Simulation summary

We ran DFT-r2SCAN on the (10$\bar{1}$1) face of Pt$_{3}$Te$_{2}$ in #155 (slab thickness = 14.1 Å) and found that its specific surface energy is 0.61 J/m^2.
We ran DFT (LDA) on the (100) face of Ti$_{2}$NbGe$_{2}$ in #127 (slab thickness = 13.6 Å) (remark: doubtful: it includes the strain energy of another functional's geometry) and found that its specific surface energy is 2.67 J/m^2.
We ran DFT-HSE06 on a (010)-cut slab of La$_{6}$Ag$_{5}$Al (film thickness ~8 Å, {110}-oriented with respect to the parent cubic axes, Mg in place of the outermost Ag) and found that its electron work function is 3.44 eV.
We ran DFT-r2SCAN on the (101) face of Sc$_{3}$Pd$_{2}$ in #123 (slab thickness = 12.8 Å) and found that its specific surface energy is 1.55 J/m^2.
We ran DFT-HSE06 on SnS2 in Fd-3m and found that its computed maximum gap around the Fermi energy is 2.170 eV and its computed HOMO-LUMO energy gap ΔE$_{HL}$ is 2.170 eV. Experimentally, SnS2 (2H polytype, hexagonal layered, P-3m1) has a band gap of 2.25 eV (single crystal, 300 K, FTIR optical absorption).
We ran DFT-PBEsol on a (001)-cut slab of HfVO$_{4}$ (~10 Å thick ({110} of the parent tetragonal lattice), outermost O replaced by Se) (remark: doubtful) and found that its density of electronic states g(E) within roughly 0.2 eV on either side of the Fermi level is 0.442 states/eV per atom and its spin polarization ratio near the Fermi energy is 93.33 %.
We ran DFT-PBEsol on the (11$\bar{2}$0) face of PbRu$_{2}$O$_{6}$ in #162 (slab thickness = 10.5 Å) and found that its electron work function is 5.44 eV.
When Ca3SnSe4 in Pm-3m is calculated with DFT-HSE06, the formation energy from the elements is -1.76 eV per atom.
We ran DFT-PBEsol on Sc2RuIrZn2 in Pm and found that its computed band-gap energy is 0.00 eV.
When phosphorus-site silicon (site 2 of 2) in Hg$_{2}$Ge$_{2}$P$_{3}$As in #5 (1 of 12 replaced) is calculated with DFT (LDA) (remark: doubtful: it includes the strain energy of another functional's geometry), the substitutional energy is 0.66 eV.
We ran DFT-HSE06 on Ba$_{6}$Cu$_{3}$Al$_{2}$Ga$_{19}$ in #1 (near pair) (remark: doubtful: it includes the strain energy of another functional's geometry) and found that its pairwise interaction energy ΔE$_{int}$ (positive = repulsive) is 0.151 eV.
We ran DFT-PBEsol on sulfur-site arsenic (next to 6 Mg) in Mg$_{6}$CdZnS$_{8}$ in #123 (1 of 16 replaced) and found that its substitutional energy is 3.21 eV.